Q: What does r2SCAN+rVV10 give for RhSnS4 (C2/m)?
A: The volume is 20.0 Å³/atom.

Task: estimate the r2SCAN+rVV10 result for K2Dy2PaS6 (C2/m).
Answer: volume 28.0 Å³/atom

Task: estimate the r2SCAN+U result for AgCuFeO₄ (C2/m, no. 12).
Answer: volume 11.7 Å³/atom

Task: estimate the r2SCAN+rVV10 result for Cs₃LiPu₂S₆ (C2/m, no. 12).
Answer: volume 28.5 Å³/atom

Task: estimate the r2SCAN+U+rVV10 result for KTiCl₃ (P1, no. 1).
Answer: volume 25.9 Å³/atom

Task: estimate the r2SCAN+U result for BaVOF₄ (Pca2₁, no. 29).
Answer: volume 13.8 Å³/atom
Experimentally, BaVOF4 (Fdd2) has a volume of 14.40 Å³/atom (diffraction).

Q: What does DFT (r2SCAN) give for U3Ni3Sn4 (I-43d)?
A: The volume is 21.0 Å³/atom.
Experimentally, it has a volume of 20.44 Å³/atom (diffraction).

Task: estimate the DFT (r2SCAN) result for Ca₃Fe₂Sn₇ (Cmmm, no. 65).
Answer: volume 25.1 Å³/atom

Q: What does DFT (r2SCAN) give for TaNb₂As (I-4, no. 82)?
A: The volume is 17.3 Å³/atom.

Q: What does DFT (r2SCAN) give for Mg₅Zn₂In (I4/mcm, no. 140)?
A: The volume is 20.7 Å³/atom.

Task: estimate the DFT (r2SCAN) result for ZrCrPd₁₄ (P4/mmm, no. 123).
Answer: volume 15.2 Å³/atom

Q: What does r2SCAN+rVV10 give for TlAgThSe₃ (Cmcm, no. 63)?
A: The volume is 27.8 Å³/atom.

Q: What does DFT (r2SCAN) give for Ti₃Mo₂Ni (P4/mmm, no. 123)?
A: The volume is 15.0 Å³/atom.

Q: What does r2SCAN+rVV10 give for Ba₂ZnSb (Amm2, no. 38)?
A: The volume is 36.9 Å³/atom.

Q: What does r2SCAN+rVV10 give for WTe₃ (P2₁/c, no. 14)?
A: The volume is 27.8 Å³/atom.

Q: What does DFT (r2SCAN) give for Sc4CoNi2Ir (R-3m)?
A: The volume is 16.0 Å³/atom.